DFT results

HgTe [F-43m], +1.5% biaxial strain in the (110) plane
functional: Stillinger-Weber (force field)
V/N: 34 Å³/atom
lab value: unstrained HgTe (F-43m): volume = 33.70 Å³/atom (diffraction)

Ca3NP [P6_3/mmc, No. 194]
functional: PET-MAD-S 1.6 (machine-learned potential)
remark: without LO-TO splitting
highest-frequency Γ mode without LO–TO splitting: 673 cm-1

MgZnSi2Sb3P [P1, No. 1], +0.8% uniaxial strain along [001]
functional: PBEsol
V/N: 26 Å³/atom

Ga2PN [Cm]
functional: r²SCAN
G_Hill: 71.02 GPa
VRH-averaged elastic modulus E: 177.8 GPa
frequency of the highest optical mode at Γ in the computed cell: 576.5 cm-1
E_mix (ref. GaN and GaP, both P63mc): 253.5 meV atom⁻¹
VRH Poisson's ratio: 0.252
hardness (Vickers, empirical estimate): 10.72 GPa